[r2SCANh] Sr2AsCl in R-3m, +1% biaxial strain in the (0001) plane: calculated VBM–CBM gap = 2.23 eV
[SevenNet-l3i5 (machine-learned potential)] Mg₈Cu₂AlZn in P422, no. 89, ε_[001] = +1%, uniaxial: elastic strain energy = 0.367 meV atom⁻¹, uniaxial stress (+ tensile, − compressive) = 0.595 GPa
[PET-OMat-S (machine-learned potential)] Sc2N in I41/amd: elastic tensor component C44 = 83.24 GPa, VRH Poisson's ratio = 0.229, polycrystalline longitudinal sound velocity = 7.666 km/s, isotropic aggregate V_S = 4.545 km/s, Debye temperature from elastic constants = 593.0 K
[DFT (PBEsol)] SrCuYS₃ in Cmcm, no. 63, in the unit cell of SrCuBiS₃: calculated E_g^dir = 1.393 eV
[AM05] Li₂ScGaTe₄ in I-4, no. 82: calculated VBM–CBM gap = 1.38 eV
[HSE06 hybrid DFT] Ca8AgAu3 in P422: calculated VBM–CBM gap = 0.00 eV
[DFT (PBEsol)] V3PdN in Pm-3m: lowest Γ-point phonon frequency excluding acoustic modes (imaginary reported as negative) = 164.7 cm^-1, electron-phonon interaction constant lambda = 0.435, electronic mean free path at T = 300 K = 3.140 nm
[PET-OMat-S (machine-learned potential)] RuSbAs in Pmn2₁, no. 31, in the unit cell of NiSbAs (remark: without LO-TO splitting): highest-frequency Γ mode without LO–TO splitting = 286 cm^-1
[HSE06 hybrid DFT] MoCuAl2 in P4/mmm: formation energy = -0.27 eV per atom
[DFT-LDA] scheelite-type barium tungstate in I4₁/a, no. 88: average volume per atom = 15.8 A^3/atom
[DFT (PBEsol)] Hg2ZnSe3 in P3m1, at 2 GPa: lattice parameter a = 4.157 Å, c lattice constant = 10.30 Å, theoretical density = 7.576 g/cm^3, average nearest-neighbor distance = 2.517 Å, minimum first-shell coordination distance d_min of Hg = 2.591 Å, first-shell Hg bond distance (max.) = 2.610 Å
[rVV10] AuHSe in Aem2, no. 39: theoretical density = 7.299 g/cm^3, average nearest-neighbor distance = 1.830 Å, average Se nearest-neighbor distance = 1.499 Å
[DFT (PBEsol)] AgGaSTe in I2₁2₁2₁, no. 24: formation energy = -0.34 eV per atom
[SevenNet-0 (machine-learned potential)] Ag₂GeS₃ in Cmc2₁, no. 36: average volume per atom = 23.0 A^3/atom [experiment: volume 22.06 Å³/atom (diffraction)]
[r2SCAN meta-GGA] TiN (titanium nitride), +0.5% biaxial strain parallel to (001): average volume per atom = 9.6 A^3/atom [experiment: unstrained TiN (Fm-3m): volume 9.51 Å³/atom (diffraction)]
[DFT (PBEsol)] RhAl₃ in C2/c, no. 15: Debye temperature from elastic constants = 394.0 K
[evGW0@r2SCAN] Cu2AlGaSe2Te2 in C2: calculated VBM–CBM gap = 1.38 eV
[r2SCAN meta-GGA] Pb₆ZnSe₇ in I4/mmm, no. 139: CBM effective mass = 0.20 m0
[MS1] ScInOSe₂ in P4/nmm, no. 129: formation energy = -1.70 eV per atom
[DFT (PBEsol)] NbPt in Amm2, no. 38, ε_[001] = +0.5%, uniaxial: mean density of states in a window of roughly ±0.2 eV centred on E_F = 1.110 states/eV per atom, elastic strain energy = 0.344 meV atom⁻¹, uniaxial stress (+ tensile, − compressive) = 0.902 GPa
[MS0] ScInCl₄Br₂ in C2, no. 5 (remark: doubtful: it includes the strain energy of another functional's geometry): formation energy = -1.65 eV per atom
[mTASK] Ba₄AsBr₅ in Immm, no. 71: CBM effective mass = 0.59 m0
[r2SCAN meta-GGA] A15 vanadium-gallium, +1.5% biaxial strain parallel to (001): mean density of states in a window of roughly ±0.2 eV centred on E_F = 1.578 states/eV per atom, elastic strain energy = 1.921 meV atom⁻¹, average in-plane normal stress (+ tensile, − compressive) = 2.470 GPa
[DFT-LDA] Ti₆PdAu in Pm-3, no. 200: average volume per atom = 15.3 A^3/atom